Computed values

When tetragonal AuInGeSe4 in I-4, No. 82 is calculated with DFT-PBEsol, the volume is 25.2 Å³/atom.
We ran DFT (r2SCAN) on tetragonal Sc2HfTiRu2Co2 in P4mm, No. 99 and found that its volume is 15.6 Å³/atom.
When In7Te in Fm-3m (+0.75% uniaxial strain along [110]) is calculated with DFT-PBEsol (remark: doubtful: the k-mesh, or the interpolation on it, may be too coarse), the density of states within about 0.2 eV of the Fermi level is 0.383 states/eV per atom, the energy relative to the unstrained cell is 0.118 meV/atom and the uniaxial stress, positive in tension is 0.244 GPa.
We ran EAM (force field) on orthorhombic TiCu2 intermetallic in Cmcm, No. 63 (uniaxial [001] strain of +1.5%) (remark: doubtful: it relaxed to a cell whose proportions differ from the given one's by over 8%) and found that its volume is 13.9 Å³/atom.
When Cd6S3SeTe2 in Cm is calculated with PET-MAD-S 1.6 (machine-learned potential), the lowest optical phonon at the zone centre (negative if imaginary) is 23.73 cm⁻¹.
When Fe3Pd in Pmmn is calculated with hybrid DFT (HSE06), the magnetic moment is 2.41 μB/atom.
We ran PET-OMAD-S+D3(BJ) (machine-learned potential) on orthorhombic cesium yttrium mercury selenide (CsYHgSe3) in Cmcm, No. 63 and found that its volume is 28.3 Å³/atom. In experiments on CsYHgSe3 (Cmcm), the volume is 30.65 Å³/atom (153 K, diffraction).
We ran MACE-MPA-0 (machine-learned potential) on monoclinic lanthanum ruthenium lead silicide (LaRuPbSi) in P2_1/m, No. 11 (remark: without LO-TO splitting) and found that its highest zone-center phonon is 361 cm-1.
We ran hybrid DFT (HSE06) on In3Ga5P7Sb in Pm and found that its computed smallest direct gap is 0.330 eV.
When tetragonal Sr2GeO4 in I4/mmm, No. 139 is calculated with BEEF-vdW, the median energy of the optical transitions is 8.800 eV.
We ran MACE-MPA-0 (machine-learned potential) on orthorhombic Y2MnRu2 intermetallic in Immm, No. 71 and found that its lowest optical phonon at the zone centre (negative if imaginary) is 79.99 cm⁻¹.
We ran vdW-DF-C09 on Bi2Sb2Se3Te3 in R-3m (R-3m order with 20% unlike pairs) (remark: doubtful: it includes the strain energy of another functional's geometry) and found that its energy relative to the R-3m order with 0% unlike pairs is 4.024 meV/atom.
We ran DFT (r2SCAN) on hexagonal CeZnMg intermetallic in P6_3/mmc, No. 194 and found that its magnetic moment is 0.47 μB/atom.
We ran rev-vdW-DF2 on rhombohedral As2S2Se in R3m, No. 160 ((0001) plane strained biaxially by +1%, remaining dimensions unchanged) and found that its computed smallest direct gap is 0.575 eV.
When CdZn4S2Se3 in I-4m2 is calculated with PBEsol+D3(BJ), the computed band gap is 1.42 eV.
We ran v2-sregTM on UAu2Sn in R-3m and found that its magnetic moment is 0.00 μB/atom.